Computed values

2H-TaS₂ (P6₃/mmc, #194), +3% biaxial strain in (0001), no Poisson relaxation by r²SCAN+D3(BJ) => density of states N(E) averaged over approximately EF ± 0.2 eV 0.856 states/eV per atom, strain energy Es 28.94 meV atom⁻¹, mean in-plane stress (negative in compression) 7.609 GPa
Ta₄Co₃ (P6/mmm, #191) by vdW-DF-C09 => E_f -0.23 eV per atom
KNaTa₂O₆ (Fm3̄m, #225), biaxial ε∥ = -3%, (001) plane by HSE06+BSE => lowest direct exciton binding energy 0.463 eV, BSE refractive index at 589 nm 2.292
Sn₂SiS₂Se₄ (P3m1, #156), under an applied pressure of 3 GPa by PET-OMat-S+D3(BJ) (machine-learned potential) (remark: without LO-TO splitting) => top zone-centre optical mode 444 cm-1
3R-NbSe₂ (R3m, #160), biaxial ε∥ = -1%, (0001) plane by r²SCAN+D3(BJ) => density of states N(E) averaged over approximately EF ± 0.2 eV 0.881 states/eV per atom, mean carrier speed at the Fermi energy 2.434 10⁵ m/s, strain energy Es 2.714 meV atom⁻¹, mean in-plane stress (negative in compression) -2.097 GPa
Ga₇P₂As₂Sb₃ (R3m, #160), same cell size and shape as In₇P₂As₂Sb₃ by DFT-r2SCAN (remark: without LO-TO splitting) => top zone-centre optical mode 273 cm-1
MgIr₂Ga (Fm3̄m, #225) by HSE12 => density of states N(E) averaged over approximately EF ± 0.2 eV 0.183 states/eV per atom, mean carrier speed at the Fermi energy 13.29 10⁵ m/s
TaTiPd₄Zn₂ (Cmmm, #65) by DFT-r2SCAN => Ta–neighbour distance averaged over the 12 closest atoms 2.758 Å
L10 MnPd (P4/mmm, #123), biaxial ε∥ = +1%, (001) plane by SOGGA => mean atomic volume 13.9 Å3/atom [experiment: unstrained MnPd (P4/mmm): volume = 14.84 Å³/atom (diffraction)]
Co₂AgAl (P3m1, #156) by AM05 => density of states N(E) averaged over approximately EF ± 0.2 eV 0.832 states/eV per atom, mean carrier speed at the Fermi energy 2.885 10⁵ m/s, spin polarization near the Fermi level -50.79 %, maximum spin magnetic moment on a single atom 1.811 μB
scheelite-type LuVO₄ by DFT-r2SCAN => mean atomic volume 11.3 Å3/atom [experiment: LuVO4 (I41/amd): volume = 12.80 Å³/atom (298 K, diffraction)]
CuZn₂GaTe₄ (I4̄2m, #121), biaxial ε∥ = -1.6%, (100) plane by Hartree-Fock => mean atomic volume 31.2 Å3/atom
LiCaN (P42/mmc) by DFT-PBEsol => electron band mass 0.28 m0
In₂BaCl₂Br₂ (C2/m, #12) by SCAN+rVV10 => mean atomic volume 36.1 Å3/atom
FeNi₄ (Immm, #71), biaxial ε∥ = -1.5%, (100) plane by DFT-r2SCAN => density of states N(E) averaged over approximately EF ± 0.2 eV 0.919 states/eV per atom, spin polarization near the Fermi level -68.65 %, maximum spin magnetic moment on a single atom 3.028 μB, strain energy Es 6.274 meV atom⁻¹, mean in-plane stress (negative in compression) -6.306 GPa
BaMg2AuZn (I4mm) by DFT-PBEsol => E_f -0.37 eV per atom
Hf₂GaAs₃ (P4̄m2, #115) by DFT-PBEsol => B0 122 GPa
Sr₂Mg₂HfScAu₄ (C222, #21) by PET-OMat-S (machine-learned potential) => VRH shear modulus G 16.82 GPa, Hill Young's modulus EH 45.94 GPa, isotropic Poisson ratio (VRH) 0.365, longitudinal wave velocity of the polycrystalline aggregate 3.100 km s⁻¹, transverse wave speed cT in a polycrystalline solid 1.427 km s⁻¹, θD from the mean sound velocity 164.1 K
CdNiC₂O₆ (R3̄, #148) by DFT-HSE06 (remark: without LO-TO splitting) => top zone-centre optical mode 1461 cm-1
CuAl2-type Ta2Ni (I4/mcm), -1.5% biaxial strain in the (001) plane by DFT-r2SCAN => cell parameter a 6.096 Å, lattice constant c 4.892 Å, crystallographic density Dx 15.37 g cm⁻³, mean NN distance 2.548 Å, shortest Ni–neighbor distance in the first coordination shell 2.446 Å, longest center-to-vertex distance in the Ni coordination polyhedron 2.599 Å [experiment: unstrained Ta2Ni (I4/mcm): a = 6.216, c = 4.872 Å (diffraction)]
Zr2C (C2/m) by PET-OMat-S (machine-learned potential) => mean atomic volume 17.3 Å3/atom
RbScSe2 (P-3m1) by DFT-PBEsol => electron band mass 0.68 m0
CaSnF₆ (P312, #149) by r²SCAN+D3(BJ) (remark: without LO-TO splitting) => top zone-centre optical mode 598 cm-1
Mg₆Se₅S (P6̄2m, #189) by DFT-HSE06 (remark: doubtful: it includes the strain energy of another functional's geometry) => alloy formation enthalpy from the P63/mmc parent compounds MgSe and MgS 6.219 meV atom⁻¹